According to DFT (PBEsol), monoclinic La3Tl3S3TeSe2 (Cm) has a cell volume per atom of 30.3 Å^3/atom.

At the DFT (r2SCAN) level, monoclinic TiHf2NbC2 (Pm) shows an E_form of -0.72 eV/atom.

At the hybrid DFT (HSE06) level, InGa3P3Sb (P3m1) (+0.8% biaxial strain in the (11-20) plane) shows a cell volume per atom of 24.0 Å^3/atom.

At the DFT (PBEsol) level, cubic BaCaAuSb (F-43m) shows a directional harmonic mean hole mass ⟨1/mh*⟩⁻¹ of 0.225 m₀, a polycrystalline shear modulus in the Voigt-Reuss-Hill approximation of 15.06 GPa, an isotropic Young's modulus in the Voigt–Reuss–Hill (VRH) scheme of 40.42 GPa, an elastic tensor component C11 of 79.65 GPa and an elastic tensor component C12 of 24.30 GPa.

According to rSCAN, tetragonal Au2CdI4 (P-42m) (remark: doubtful: it includes the strain energy of another functional's geometry) has an E_form of -0.39 eV/atom.

At the DFT (r2SCAN) level, LiSb3O4F2 (Amm2) shows a cell volume per atom of 15.8 Å^3/atom.

According to hybrid DFT (HSE06), LiBeN (P63/mmc) has a theoretical direct gap Eg,dir of 5.275 eV.

At the r2SCAN+D4 level, monoclinic In3AsS3 (Cm) ([001] axis strained uniaxially by +3%) shows an E_strained − E_unstrained of 3.786 meV atom⁻¹ and a longitudinal stress in uniaxial tension (+) or compression (−) of 1.469 GPa.

At the hybrid DFT (HSE06) level, cubic NaSrP (F-43m) shows a theoretical band-gap energy of 2.32 eV.

According to hybrid DFT (HSE06), rhombohedral Ca2AuN (R3m) (remark: doubtful: it includes the strain energy of another functional's geometry) has an E_form of -0.73 eV/atom.

At the PET-OMat-S (machine-learned potential) level, Cd3HgZn2Te6 (P3m1) shows an E_form of -0.40 eV/atom.

According to DFT (r2SCAN), orthorhombic ZnAs ([010] axis strained uniaxially by -2.4%) has a lowest zone-center optical phonon frequency (negative if imaginary) of 55.83 cm⁻¹, an average lattice thermal conductivity at 300 K of 3.215 W/mK and a mean phonon thermal conductivity κph at 300 K, excluding phonon-isotope scattering of 3.230 W/mK. In the lab, unstrained ZnAs (Pbca) shows a thermal conductivity of 2 W/(m K) (295 K, total conductivity measured at 2-400 K).

According to DFT (LDA), zinc-blende Sn0.5Ge0.5 (biaxially strained by -1.5% in the (110) plane) has a N(E) within ~0.2 eV of EF of 0.040 states/eV per atom, an E_strained − E_unstrained of 4.650 meV atom⁻¹ and an average in-plane stress (tensile positive) of -1.785 GPa.

According to MACE-MPA-0 (machine-learned potential), Ti4Rh (R-3m) has a polycrystalline shear modulus in the Voigt-Reuss-Hill approximation of 44.27 GPa, an isotropic Young's modulus in the Voigt–Reuss–Hill (VRH) scheme of 121.0 GPa, an elastic tensor component C11 of 199.7 GPa, an elastic tensor component C12 of 116.9 GPa, an elastic tensor component C13 of 125.6 GPa and an elastic tensor component C33 of 226.3 GPa.

According to vdW-DF2, orthorhombic AlInSbBi (Pmm2) (biaxially strained by -1.6% in the (010) plane) has a lowest zone-center optical phonon frequency (negative if imaginary) of 34.64 cm⁻¹.

According to DFT (PBEsol), tetragonal FeCo4Ge3 (P4/mmm) has a N(E) within ~0.2 eV of EF of 0.858 states/eV per atom, a spin polarization ratio near the Fermi energy of -47.22 %, a polycrystalline shear modulus in the Voigt-Reuss-Hill approximation of 38.20 GPa, an isotropic Young's modulus in the Voigt–Reuss–Hill (VRH) scheme of 107.0 GPa, an elastic tensor component C11 of 212.1 GPa and an elastic tensor component C12 of 187.8 GPa.